Within HSE06, hexagonal Ca₂AuCuP₂ (space group #187) (remark: doubtful) is found to have a theoretical bandgap energy of 0.2 eV.

Within r2SCAN, monoclinic MgHgSeTe (space group #8) is found to have a theoretical bandgap energy of 0.2 eV.

Within LDA, trigonal Sn₂Si₃C₄Ge (space group #156) is found to have a theoretical bandgap energy of 0.0 eV.

Experimentally, Cd0.25Zn0.75S (alloy, P63mc) has a band gap of 3.2 eV (film, optical absorption). Within DD-r²SCANH, orthorhombic ordered Cd₀.₂₅Zn₀.₇₅S (space group #38) is found to have a theoretical bandgap energy of 3.4 eV.